Simulation summary

Cd<sub>2</sub>MnSe<sub>3</sub> (No. 186), on the lattice of Cd2MnS3 by SOGGA → net magnetization 0.81 μB/atom
CaV<sub>2</sub>PdO<sub>8</sub> (No. 147) by PET-MAD-S 1.6 (machine-learned potential) → G<sub>Hill</sub> 33.22 GPa, E<sub>Hill</sub> 80.68 GPa, elastic tensor component C<sub>11</sub> 69.67 GPa, elastic tensor component C<sub>12</sub> 12.28 GPa, elastic tensor component C<sub>13</sub> 48.04 GPa, elastic tensor component C<sub>33</sub> 129.0 GPa
Hf<sub>2</sub>PtS<sub>4</sub>Se<sub>2</sub> (No. 156) by DFT-LDA → calculated smallest direct gap 1.023 eV
sinoite (Si<sub>2</sub>N<sub>2</sub>O), -1.5% biaxial strain in the (010) plane by r²SCAN → unit cell dimension a 8.752 angstrom, unit-cell parameter b 5.537 angstrom, unit-cell edge length c 4.783 angstrom, calculated density 2.871 g/cm^3, average nearest-neighbour interatomic distance 1.655 angstrom, minimum first-shell distance around Si 1.618 angstrom; vs expt.: Si2N2O (Cmc21): a = 8.871, b = 5.491, c = 4.85 Å (diffraction, on the paper's own axes); unstrained Si2N2O (orthorhombic, Cmc21): density 2.81 g/cm³ (theoretical (full) density)